{"compound": "Cs2VW5O18", "space_group": "Cmmm, #65", "method": "r2SCAN", "largest on-site spin moment [Bohr magnetons]": 0.750}
{"compound": "BaMnO3 (barium manganite)", "space_group": "R3m, #160", "system": "+3% biaxial strain in the (0001) plane", "method": "mBJ", "largest on-site spin moment [Bohr magnetons]": 2.537, "experimental value": "unstrained BaMnO3 (hexagonal, P63/mmc): ordered moment 3 μB (for Mn, 1.8 K)"}
{"compound": "CrTaO4", "space_group": "Pmn21", "method": "HSEsol", "largest on-site spin moment [Bohr magnetons]": 2.368}
{"compound": "CrVO4-type ferric vanadate", "system": "+1.5% shear strain between [001] and [010]", "method": "r2SCAN", "remark": "not the ground state", "largest on-site spin moment [Bohr magnetons]": 4.128, "strain energy Es [meV/atom]": 0.572, "τ [GPa]": 1.039, "experimental value": "unstrained FeVO4 (P-1): ordered moment 4.51 μB (for Fe, the largest of three sites, along the ellipse's major axis, at 2 K, by neutron diffraction)"}
{"compound": "KNaNiF4", "space_group": "I4mm, #107", "method": "rev-vdW-DF2+U", "largest on-site spin moment [Bohr magnetons]": 1.844}
{"compound": "Ba2FeNbO6 (BFN)", "space_group": "Fm-3m, #225", "method": "HSE06", "largest on-site spin moment [Bohr magnetons]": 4.226}
{"compound": "SrNiCr3O8", "space_group": "R-3m, #166", "method": "r2SCAN", "largest on-site spin moment [Bohr magnetons]": 2.290}
{"compound": "BiFeO3 (BFO)", "space_group": "P4mm, #99", "system": "at 2 GPa", "method": "LDA", "largest on-site spin moment [Bohr magnetons]": 3.592, "experimental value": "BiFeO3 (rhombohedrally distorted perovskite, R3c) at ambient pressure: ordered moment 4.11 μB (single crystal, for Fe)"}
{"compound": "VLiI2F", "space_group": "P2/m, #10", "method": "LDA", "largest on-site spin moment [Bohr magnetons]": 2.677}
{"compound": "Na4CuPdF8", "space_group": "P-1, #2", "system": "-1.2% biaxial strain in the (001) plane", "method": "r2SCAN", "largest on-site spin moment [Bohr magnetons]": 0.765, "strain energy Es [meV/atom]": 0.916, "mean in-plane normal stress in the tension-positive convention [GPa]": -1.001}
{"compound": "H12CuGeN2O6", "space_group": "P-1", "method": "HSE06", "largest on-site spin moment [Bohr magnetons]": 0.707}
{"compound": "SbCrO3", "space_group": "P4mm, #99", "system": "at 6 GPa", "method": "PBEsol", "largest on-site spin moment [Bohr magnetons]": 2.641}
{"compound": "RbNa3Mn2F12", "space_group": "P-4m2, #115", "method": "PBE+U", "largest on-site spin moment [Bohr magnetons]": 2.970}
{"compound": "Co5CdO8", "space_group": "F-43m, #216", "method": "r2SCAN", "largest on-site spin moment [Bohr magnetons]": 2.590}
{"compound": "KCr2TiF11", "space_group": "C2/m", "method": "r2SCAN", "largest on-site spin moment [Bohr magnetons]": 2.860}
{"compound": "Ca2V3O8", "space_group": "C2/m, #12", "method": "PBE+U", "largest on-site spin moment [Bohr magnetons]": 1.040}